{"formula": "LaScGeN2O2", "sg": "P3m1", "xc": "DFT-PBEsol", "average electron effective mass [m0]": 0.56}
{"formula": "orthorhombic SiS2", "case": "-3% (010) biaxial strain", "xc": "PBEsol+D3", "remark": "doubtful: it relaxed to a cell whose proportions differ from the given one's by over 8%", "volume per atom [Å^3/atom]": 22, "experiment": "unstrained SiS2 (Ibam): volume 24.96 Å³/atom (diffraction)"}
{"formula": "La4Ag2PbGa", "sg": "R-3m", "xc": "optB88-vdW", "calculated band gap Eg [eV]": 0.0}
{"formula": "GeCl3F3Si", "sg": "C2/m", "case": "at 2 GPa", "xc": "r²SCAN+rVV10+SOC", "calculated band gap Eg [eV]": 5.3}
{"formula": "Fe2PtPd3Ir2 intermetallic", "sg": "Pmmm", "xc": "mTASK", "magnetic moment per atom [Bohr magnetons per atom]": 1.2}
{"formula": "Li2PbF6 (lithium lead fluoride)", "sg": "P321", "xc": "DFT-r2SCAN", "εs": 8}
{"formula": "Rb2Sc2Sb2S", "sg": "I4/mmm", "case": "on the lattice of Rb2Sc2Bi2S", "xc": "LAK", "mean density of states in a window of roughly ±0.2 eV centred on EF [states/eV per atom]": 0.177}
{"formula": "Nb4Al intermetallic", "sg": "Fmmm", "xc": "PET-OMat-S (machine-learned potential)", "volume per atom [Å^3/atom]": 18}
{"formula": "C10H16N2Se2", "sg": "P-1", "case": "under 1 GPa", "xc": "r²SCAN+D3(BJ)", "remark": "doubtful", "average electron effective mass [m0]": 2.31}
{"formula": "PtAg3Cu4 intermetallic", "sg": "Pmm2", "case": "+1.5% (010) biaxial strain", "xc": "DFT-r2SCAN", "mean density of states in a window of roughly ±0.2 eV centred on EF [states/eV per atom]": 0.231, "E_strained − E_unstrained [meV/atom]": 2.458, "⟨σ∥⟩ (tension positive) [GPa]": 1.639}
{"formula": "Ti3TaIn2C2 (titanium tantalum indium carbide)", "sg": "P3m1", "xc": "DFT-HSE06", "calculated band gap Eg [eV]": 0.0}
{"formula": "RbCaSbBr6", "sg": "P-31c", "xc": "evGW0@r²SCAN", "calculated band gap Eg [eV]": 5.3}
{"formula": "Rb2HCl", "sg": "P4/mmm", "xc": "DFT-r2SCAN", "remark": "without LO-TO splitting", "maximum zone-center phonon frequency (no LO-TO splitting) [cm^-1]": 397}
{"formula": "Sr6Ca6SnSi5 (strontium calcium tin silicide)", "sg": "P-6", "case": "+0.75% (0001) biaxial strain", "xc": "DFT-HSE06", "calculated band gap Eg [eV]": 0.3}
{"formula": "C34H42N6NiS4", "sg": "P-1", "case": "at 0.5 GPa", "xc": "r²SCANh", "calculated band gap Eg [eV]": 1.2}
{"formula": "In2PbFeCl6 (indium lead iron chloride)", "sg": "R-3", "case": "[11-20] axis strained uniaxially by -1.6%", "xc": "AM05", "magnetic moment per atom [Bohr magnetons per atom]": 0.4}
{"formula": "NiWO4 (nickel tungsten oxide)", "sg": "P2/c", "case": "+2% (010) biaxial strain", "xc": "LAK", "maximum spin magnetic moment on a single atom [μ_B]": 1.703, "experiment": "unstrained NiWO4 (P2/c): ordered moment 2.25 μB (single crystal, for Ni, single-crystal neutron diffraction)"}
{"formula": "AgPt4Zn3 intermetallic", "sg": "I4/mmm", "case": "in the MgPt4Zn3 lattice", "xc": "DFT-r2SCAN", "reflectance at 589 nm [%]": 56.09, "optical constant n at 589 nm": 2.527, "optical constant k at λ = 589 nm": 3.253, "optical constant n at 193 nm": 1.699, "optical constant k at λ = 193 nm": 1.607}
{"formula": "NbTa2Ge2Si4", "sg": "Fmm2", "xc": "PBEsol+DMFT", "max. long-lived d moment (PM state) [μ_B]": 0.041, "maximum equal-time d-shell moment [μ_B]": 1.719, "quasiparticle mass enhancement 1/Z": 1.020}
{"formula": "Sb2S2Se", "sg": "R-3m", "xc": "DFT (LDA)", "remark": "doubtful", "direction-averaged hole mass mh (harmonic mean) [m0]": 0.390}
{"formula": "ordered Ba0.5Sr0.5S0.5Te0.5", "sg": "R3m", "xc": "DFT-PBEsol", "lowest zone-centre optic mode frequency (negative when imaginary) [cm^-1]": 80.74, "average ε∞": 5.787, "static refractive index n(0) averaged over directions": 2.406}
{"formula": "Al7PSb6", "sg": "I-4m2", "case": "+0.5% uniaxial strain along [100]", "xc": "SCAN", "calculated lowest direct band-gap energy E_dir [eV]": 1.064}
{"formula": "Ba4TiRu3O12 (barium titanium ruthenium oxide)", "sg": "R-3m", "xc": "MS1", "maximum spin magnetic moment on a single atom [μ_B]": 1.126}
{"formula": "Sc3Hf3MnTeSe", "sg": "P-6", "case": "AFM stacking of FM (10-10) layers", "xc": "DFT-HSE06", "calculated band gap Eg [eV]": 0.0}